Computed values

Q: What does vdW-DF-cx give for InAsSe in C2/m?
A: The ΔEf is -0.26 eV per atom.

Task: estimate the r2SCAN+rVV10 result for CdCu2SiTeS3 in #8.
Answer: average volume per atom 20.8 Å3/atom

Q: What does HSE06 with spin-orbit coupling, on the junction's k-mesh give for Mg2PbGeN4 in #31?
A: The calculated energy gap Eg of the crystal forming the junction (spin-orbit interaction included) is 1.81 eV.

Task: estimate the r2SCAN+U result for spinel Cu2GeO4.
Answer: largest atomic magnetic moment 0.71 μ_B, μ0M 0.00 T and min(E_non-FM) − EFM -13 meV per magnetic atom
Experiment gives it an ordered moment of 0.89 μB (for Cu, 2 K, neutron powder diffraction).

Task: estimate the r2SCAN result for CdCu2SiSe2S2 in #5.
Answer: calculated Eg 1.07 eV

Task: estimate the PBEsol result for YLa2Sb2 in #127.
Answer: average volume per atom 30.3 Å3/atom

Task: estimate the r2SCAN's bands fitted to HSE06's (with spin-orbit coupling) result for Sn2Rb2O3 in #166.
Answer: energy gap Eg of the band structure used, at the HSE06+SOC level 1.55 eV

Q: What does r2SCAN+rVV10 give for the (010) surface of Sc5AsTe5 in C2/m?
A: The WF is 3.84 eV.

Q: What does r2SCAN give for Zn6Gd2Ge3 in #189?
A: The magnetization M is 0.00 μB per atom.

Q: What does r2SCAN, with independent particles give for full-Heusler AlCrCo2?
A: The 365 nm k value of the film is 4.32 and the n_film(365 nm) is 2.05.

Task: estimate the HSE06 result for stannite ZnCu2GeS4.
Answer: calculated Eg 1.71 eV
Measurements on it find a band gap of 2.25 eV (stannite, 300 K, direct).

Q: What does the RPA on the rivals' mixture (on r2SCAN's orbitals) give for BaSn3O4 in P-62c?
A: The energy relative to the competing phase assemblage in the random-phase approximation is 42 meV per atom.